Calculated properties

V4CrFe3 (P4/mmm) was studied in rMS-RPBEl (remark: doubtful: it includes the strain energy of another functional's geometry), where its formation energy equals -0.13 eV/atom.
Within BEEF-vdW, C6H2B2Cl2Se4 (P-1) ((001) plane strained biaxially by -3%) is found to have a computed energy band gap of 2.83 eV.
Within DFT-PBEsol, GaMnRh2 (P4/mmm) is found to have a magnetic moment per atom of 1.03 μB per atom.
Y4Ir7Si6 (Im-3m) was studied in r²SCAN+SOC, where its volume equals 16.5 Å^3/atom.
Within AM05, Au5Zn (P-62m) (remark: without LO-TO splitting) is found to have an ω_max(Γ) of 177 cm⁻¹.
Within DFT-PBEsol, PbWO4 (I41/amd) is found to have a compression modulus of 70 GPa. Measurements on PbWO4 (I41/a) find a bulk modulus of 66 GPa (powder, equation of state fitted to measured pressure-volume data).
Within TM, ScHfNO2 (I212121) is found to have an electron band mass of 0.61 m_e.
Within rVV10, C6H14N4O6 (P21/c) is found to have a computed minimum direct energy gap of 2.983 eV.